According to DFT (r2SCAN), K₃RbSeTe in No. 160 has an enthalpy of formation of -1.25 eV/atom. According to DFT (r2SCAN), Ba2Au2Zn in Immm has a DOS near E$_F$ (about ±0.2 eV) of 0.458 states/eV per atom, a Drude plasma energy ħω_p averaged over directions of 3.139 eV and a product of resistivity and electron mean free path, averaged over directions of 27.92 10⁻¹⁶ Ω m². At the HISS level, ZnCdMg$_2$SeS$_3$ in Cm (remark: doubtful: it includes the strain energy of another functional's geometry) shows an energy of mixing ΔE$_{mix}$ (reference states: Mg$_2$CdZnSe$_4$ and Mg$_2$CdZnS$_4$, both in space group Cm) of 4.705 meV atom⁻¹. According to vdW-DF, Mg$_2$SrN$_2$ in P$\bar{3}$m1 ((0001)-plane biaxial strain: +1%) has a strain-induced change in total energy of 1.744 meV atom⁻¹ and a mean in-plane normal stress in the tension-positive convention of 1.800 GPa. At the DFT (PBEsol) level, CrSi$_2$ in P6$_4$22 shows a polycrystalline shear modulus in the Voigt-Reuss-Hill approximation of 167.1 GPa, a Hill Young's modulus E$_H$ of 396.7 GPa, an elastic constant C$_{11}$ of 434.3 GPa, an elastic constant C$_{12}$ of 73.73 GPa and an elastic constant C$_{13}$ of 111.7 GPa. In the lab, it shows a shear modulus of 153.3 GPa (single crystal), a Young's modulus of 347 GPa, a C11 of 372.2 GPa (single crystal), a C12 of 45.3 GPa (single crystal) and a C13 of 82.6 GPa (single crystal). According to DFT (r2SCAN), ZnTaHf in Ima2 has a resistivity ρ at 300 K of 53.9 μΩ-cm. According to hybrid DFT (HSE06), Hg$_3$SnMg$_2$Se$_3$Te$_3$ in Cm (at the lattice parameters of Mg$_2$ZnHg$_3$Se$_3$Te$_3$) has a nearest-neighbor distance averaged over all atoms of 2.643 Å and a mean distance d$_{avg}$ of the 4 nearest atoms from the Sn site of 2.913 Å. At the CHGNet 0.3.0 (machine-learned potential) level, Co$_4$Ca$_2$B$_4$ON in Cmmm (uniaxially strained by +2.4% along [100]) shows a minimum optical phonon frequency ω$_{min}$ at the Γ point (imaginary modes negative) of -164.6 cm⁻¹. At the DFT (PBEsol) level, Zn$_2$Si$_2$P$_3$Sb in C2 (at the lattice parameters of Cd$_2$Si$_2$P$_3$Sb) (remark: doubtful) shows a total (electronic + ionic) dielectric constant of 16.1. According to DFT (r2SCAN), Bi$_5$In$_2$Ga$_3$ in I$\bar{4}$m2 ((100)-plane biaxial strain: +1.6%) has a unit-cell edge length c of 33.14 Å, a theoretical density of 6.980 g/cm3, a nearest-neighbor distance averaged over all atoms of 2.812 Å, a shortest Ga–X distance (X in the first shell) of 2.779 Å, a longest Ga–X distance (X = first-shell neighbor) of 2.805 Å and an out-of-plane strain normal to (100) of -1.202 %. At the MACE-MPA-0 (machine-learned potential) level, RhTi$_4$ in R$\bar{3}$m shows an enthalpy of formation of -0.35 eV/atom. According to r2SCAN+rVV10, PtTi$_4$S$_5$Se$_5$ in P3m1 has a DOS near E$_F$ (about ±0.4 eV) of 0.264 states/eV per atom.